{"compound": "tetragonal magnesium orthotitanate", "experiment": "Mg2TiO4 (cubic inverse spinel, Fd-3m): bulk modulus 148 GPa (powder, 300 K, high-pressure XRD)", "method": "the RPA on the bulk modulus (on r2SCAN's orbitals)", "B_RPA [GPa]": 161}
{"compound": "ZrSi2O6(110) slab", "space_group": "C2/c", "method": "DFT (r2SCAN)", "ionization energy [eV]": 7.2}
{"compound": "V2InO6", "space_group": "Cm", "method": "hybrid DFT (HSE06)", "remark": "the magnetic order is undecided", "magnetic moment [μ_B/atom]": 0.1}
{"compound": "Ni2Fe5", "space_group": "C2/m", "method": "DFT-PBEsol", "modulus of rigidity [GPa]": 127, "modulus of elasticity [GPa]": 316}
{"compound": "V2Si2O7", "space_group": "P-1", "method": "spin-polarised G0W0 from HSE06 (with PBEsol+U's spin-orbit coupling added)", "energy separation between spin-up and spin-down conduction band minima from one-shot GW on HSE06 with spin-orbit interaction [eV]": 0.00, "HSE06+G0W0 band gap with spin-orbit coupling [eV]": 4.22, "HSE06+G0W0+SOC energy of the lowest empty d level relative to the conduction band minimum [eV]": 0.00}
{"compound": "α-ferric oxide", "experiment": "density 5.26 g/cm³ (hematite, from specific gravity)", "method": "r2SCAN+U", "ρ [g/cm^3]": 5.23}
{"compound": "ZnCu2GeTeS3", "space_group": "P1", "method": "r2SCAN+rVV10", "ρ [g/cm^3]": 5.02, "energy relative to competing phases [meV atom⁻¹]": 48, "cohesion energy [eV per atom]": 3.66}
{"compound": "W2SrO6", "space_group": "C2/m", "method": "DFT (r2SCAN)", "magnetic moment [μ_B/atom]": 0.0}
{"compound": "WZrN2", "space_group": "Pnma", "method": "DFT (r2SCAN)", "V/N [A^3/atom]": 11}
{"compound": "Sc4GeSe3", "space_group": "I4/mmm", "method": "r2SCAN+rVV10", "modulus of rigidity [GPa]": 57, "modulus of elasticity [GPa]": 141}
{"compound": "barium antimonate", "space_group": "P-31m", "method": "hybrid DFT (HSE06)", "computed Eg^dir [eV]": 4.94, "computed Eg (with SOC) [eV]": 4.83}
{"compound": "Ga5Ta6", "space_group": "P63/mmc", "method": "DFT (r2SCAN)", "magnetic moment [μ_B/atom]": 0.0}
{"compound": "ZrPdSn", "space_group": "F-43m", "method": "DFT (r2SCAN)", "enthalpy of formation [eV per atom]": -0.9}
{"compound": "MoZr3N4", "space_group": "Pm-3m", "method": "DFT (r2SCAN)", "magnetic moment [μ_B/atom]": 0.2}
{"compound": "AlNi3Sc3(114) slab", "space_group": "Cmcm", "system": "spin polarization neglected", "method": "DFT (r2SCAN)", "E_surf [J/m^2]": 1.6}
{"compound": "CaPb3Te4", "space_group": "Cmmm", "method": "r2SCAN+rVV10", "V/N [A^3/atom]": 34}
{"compound": "LaAu3In4", "space_group": "P4/mmm", "system": "(112) surface", "method": "DFT (r2SCAN)", "electron work function [eV]": 4.1}
{"compound": "SnPbPt3Se2", "space_group": "R-3m", "system": "spin polarization neglected", "method": "r2SCAN+rVV10", "ρ [g/cm^3]": 11.68, "cohesion energy [eV per atom]": 4.66, "D(EF) [per eV per atom]": 0.137}
{"compound": "VAs2", "space_group": "C2/m", "method": "DFT (r2SCAN)", "enthalpy of formation [eV per atom]": -0.4}
{"compound": "HfMgLi2O4", "space_group": "I-4m2", "method": "hybrid DFT (HSE06)", "computed Eg^dir [eV]": 5.45, "computed Eg (with SOC) [eV]": 5.25}
{"compound": "InAu2Ag2", "space_group": "C2/c", "method": "DFT (r2SCAN)", "magnetic moment [μ_B/atom]": 0.0}
{"compound": "SrSi6N8", "space_group": "Imm2", "method": "AFQMC on cohesion (with the RPA's size correction)", "atomisation energy per atom calculated with AFQMC [eV per atom]": 5.898, "correlation share of E_coh [%]": 37}
{"compound": "rubidium aluminate", "space_group": "Fd-3m", "method": "hybrid DFT (HSE06)", "computed VBM–CBM gap [eV]": 5.1}
{"compound": "Cr2MgB2", "space_group": "I4/mmm", "method": "DFT (r2SCAN)", "modulus of rigidity [GPa]": 51.5, "modulus of elasticity [GPa]": 132}
{"compound": "ZrTa3N6", "space_group": "P21/m", "system": "double counting: following, bands: r2scan, kelvin: 600", "method": "r2SCAN+DMFT at 600 K, paramagnetic", "gap in the paramagnetic DMFT spectral function [eV]": 0.0, "mass enhancement m*/m from DFT+DMFT": 1.03, "γ per formula unit (DMFT) [mJ/(mol K²)]": 3.0, "long-time μ_loc (DMFT) [μ_B]": 0.06, "instantaneous on-site magnetic moment m_inst (DMFT) [μ_B]": 1.452}
{"compound": "Cd(NH2)I", "space_group": "Pmma", "method": "r2SCAN+rVV10", "enthalpy of formation [eV per atom]": -0.5}
{"compound": "Zn2SrO3", "space_group": "Immm", "method": "r2SCAN+rVV10", "ρ [g/cm^3]": 6.06, "energy relative to competing phases [meV atom⁻¹]": 24, "cohesion energy [eV per atom]": 4.43}
{"compound": "MoGaO4", "space_group": "I41md", "method": "r2SCAN+U", "enthalpy of formation [eV per atom]": -2.0}
{"compound": "ZnRhF6", "space_group": "R-3", "method": "DFT (r2SCAN)", "enthalpy of formation [eV per atom]": -2.0}
{"compound": "B19 CdMg", "method": "DFT (r2SCAN)", "exothermicity of the N2 uptake reaction [eV per molecule]": 4.00, "first-step gravimetric N2 capacity [%]": 4.6}
{"compound": "Ni8Fe3", "space_group": "C2/m", "method": "DFT (r2SCAN)", "V/N [A^3/atom]": 11}
{"compound": "Li2MnGeO4", "space_group": "Pmn21", "method": "r2SCAN+U, by a search for non-collinear orders", "net magnetic moment (non-collinear calculation) [μB per formula unit]": 0.00}